With r²SCAN, we obtain for Pd4GeSi3 in Pm, no. 6 (-1% biaxial strain in the (010) plane) a lattice parameter a of 5.565 Å, a lattice parameter b of 3.535 Å, a cell length c of 6.111 Å, a volumetric mass density of 8.046 g/cm^3, a ⟨dNN⟩ of 2.438 Å and a minimum first-shell coordination distance d_min of Pd of 2.420 Å. Calculations on TiO2 in Fd-3m, no. 227 (+2.25% biaxial strain in the (001) plane) with GGA-PBE yield a calculated direct gap Eg,dir of 3.314 eV. Experimentally, unstrained TiO2 (anatase, I41/amd) has a smallest direct gap of 3.5 eV. With GGA-PBE, we obtain for MgZnO2 in Pm, no. 6 (+1% biaxial strain in the (001) plane, other dimensions held) a ⟨dNN⟩ of 2.144 Å, a minimum first-shell coordination distance d_min of O of 2.125 Å and a largest O–ligand distance in the first coordination shell of 2.196 Å. Calculations on Sn5SiGe6 in P31m, no. 157 (+2% biaxial strain in the (0001) plane) with PW91 yield an average in-plane stress (σxx + σyy)/2 (tensile > 0) of 2.169 GPa. With optB88-vdW, we obtain for HgCd7S6Te2 in P3m1, no. 156 a formation enthalpy of -0.61 eV/atom. Calculations on LaPt5 in P6/mmm, no. 191 (+3% biaxial strain in the (0001) plane) with GGA-PBEsol yield a volume of 19.0 A^3/atom. As measured, unstrained LaPt5 (P6/mmm) has a volume of 18.42 Å³/atom (diffraction). With GGA-PBEsol, we obtain for CaFe2As2 in I4/mmm, no. 139 (on the lattice of CaPd2As2) a ⟨dNN⟩ of 2.566 Å and a mean Fe-site bond distance (CN = 4) of 2.378 Å. Calculations on YAl4BN6 in P3m1, no. 156 (at 6 GPa) with GGA-PBE yield a mh* (harmonic average over directions) of 1.038 mₑ. Calculations on an ultrathin sheet of GeSe (+6% uniaxial strain along a shortest lattice vector) with HSE06@PBE (remark: doubtful: the k-points may have missed a band edge, or a crossing of bands) yield an IP of 4.56 eV. With GGA-PBE, we obtain for In4AlGa3P6As2 in Pm, no. 6 a volume of 24.3 A^3/atom. With HSE06@PBE, we obtain for orthorhombic perovskite MgGeO3 (+0.5% biaxial strain in the (001) plane) a calculated direct gap Eg,dir of 4.606 eV. In the lab, unstrained MgGeO3 (Pbca) shows an optical gap of 5.68 eV (polycrystal, 295 K, diffuse reflectance). Calculations on B2SbN in P-4m2 with HSE03 yield a calculated VBM–CBM gap of 0.00 eV. Calculations on Zn5HgS6 in P3m1, no. 156 with GLLB-SC yield an electron effective mass m* of 0.20 mₑ. Calculations on In3GaO6 in R3, no. 146 with GGA-PBEsol yield a calculated VBM–CBM gap of 1.39 eV. With GFN1-xTB (tight binding), we obtain for CuCl in F-43m (on the lattice of CuBr) (remark: doubtful) a mh* (harmonic average over directions) of 3.936 mₑ. Measurements on unstrained CuCl (F-43m) find a hole mass of 1.8 m_e (from exciton reduced and total masses, exciton spectroscopy). Calculations on WMoSe2Te2 in P-6m2, no. 187 with GW (G0W0 from LDA) (remark: doubtful) yield a calculated VBM–CBM gap of 1.03 eV.